1. PbSi3C2Ge2 [#35]: PBEsol (remark: doubtful: it includes the strain energy of another functional's geometry) formation energy per atom 0.43 eV atom⁻¹
2. HfW2ZrN2 [#99]: SevenNet-0 (machine-learned potential) (remark: doubtful: it relaxed to a cell whose proportions differ from the given one's by over 8%) formation energy per atom -0.50 eV atom⁻¹
3. TaW2 [#139]: PBEsol formation energy per atom -0.11 eV atom⁻¹
4. SnHgSe2 [P-6m2]: PBE+D3(BJ) formation energy per atom -0.09 eV atom⁻¹
5. beta-lithium orthophosphate: TPSS (remark: doubtful: it includes the strain energy of another functional's geometry) formation energy per atom -2.43 eV atom⁻¹; vs expt.: formation enthalpy -2.715 eV/atom (powder, 298.15 K, evaluated thermochemical data)
6. WTaNbC3 [#156]: LDA formation energy per atom -0.38 eV atom⁻¹
7. LuHfNbAl [Pmm2]: PET-OMat-S (machine-learned potential) formation energy per atom -0.03 eV atom⁻¹
8. Sr2InVS6 [#25]: PBE (remark: doubtful: it includes the strain energy of another functional's geometry) formation energy per atom -1.13 eV atom⁻¹
9. V3GaO6 [R3]: PBE formation energy per atom -1.94 eV atom⁻¹
10. cubic germanium(II) sulfide [#225]: WC formation energy per atom -0.37 eV atom⁻¹; vs expt.: GeS (orthorhombic, Pnma): formation enthalpy -69 kJ/mol
11. La2PbTiO6 [#148]: revTPSS (remark: doubtful: it includes the strain energy of another functional's geometry) formation energy per atom -2.80 eV atom⁻¹
12. TaRuC2 [#123]: PET-OMat-S (machine-learned potential) formation energy per atom 0.15 eV atom⁻¹